Simulation summary

compound	space group	case	method	remark	formation energy [eV per atom]	measured
NaBrF$_{6}$	R$\bar{3}$	-	SevenNet-l3i5 (machine-learned potential)	-	-1.49	-
CSi2	P3m1	-	PET-OMAD-S (machine-learned potential)	-	0.19	-
TiYSc$_{2}$O$_{6}$	P4/mmm	-	GGA-PBEsol	-	-2.62	-
HfSiO4	C2	-	revPBE	doubtful: it includes the strain energy of another functional's geometry	-2.85	HfSiO4 (I41/amd): formation enthalpy -2050 kJ/mol, or -3.542 eV/atom (powder, 298 K, drop solution calorimetry)
ZrTa$_{2}$C$_{2}$Si	P$\bar{3}$m1	-	GGA-PBE	doubtful: it includes the strain energy of another functional's geometry	-0.60	-
GeSi$_{3}$C$_{3}$Sn	Pmm2	-	TPSS	doubtful: it includes the strain energy of another functional's geometry	0.08	-
LiScAuSn	F-43m	-	PET-OMat-S (machine-learned potential)	-	-0.53	-
Pb$_{3}$ZnS$_{2}$Se$_{2}$	Cm	-	r²SCAN	-	-0.59	-
LiFeAs	P4/nmm	-	AM05	doubtful: it includes the strain energy of another functional's geometry	-0.43	-
IrPdNi2Si4	#6	-	RPBE	-	-0.52	-
Ti$_{2}$MoFe	P2/m	-	r²SCAN	doubtful: it includes the strain energy of another functional's geometry	0.02	-
SrPbO$_{3}$	Pm$\bar{3}$m	-	GGA-PBEsol	-	-1.68	SrPbO3 (Pnma): formation enthalpy -949.4 kJ/mol (powder, 298.15 K, isoperibol solution calorimetry in 6M HCl)
SrCdHf$_{2}$O$_{6}$	Fm$\bar{3}$m	-	SevenNet-l3i5 (machine-learned potential)	-	-2.83	-
Sr$_{2}$HfTiO$_{6}$	I4/m	-	r²SCAN	-	-3.54	-
WCrN	P4/nmm	-	MACE-MPA-0 (machine-learned potential)	-	-0.22	-
NaBrF	I4/mmm	-	DFT-LDA	-	-1.93	-
GePN$_{3}$	Amm2	-	MACE-MPA-0 (machine-learned potential)	-	-0.21	-
ordered Ga$_{0.5}$Al$_{0.5}$N	R3m	R3m chemical order, 38% hetero-pairs	SevenNet-0 (machine-learned potential)	-	-0.98	-
V$_{4}$C$_{3}$N	Pm$\bar{3}$m	-	DFT-LDA	-	-0.76	-
WAsI	P$\bar{6}$m2	-	DFT-LDA	-	0.24	-
BiSbSe3	C2	-	GGA-PBEsol	-	-0.23	-
CaHgBiF	P4/nmm	-	SCAN	doubtful: it includes the strain energy of another functional's geometry	-1.63	-
TiReTe$_{4}$	P$\bar{6}$m2	-	DFT-LDA	doubtful: it includes the strain energy of another functional's geometry	-0.21	-
HgZn3S4	Cm	-	GGA-PBE	-	-0.61	-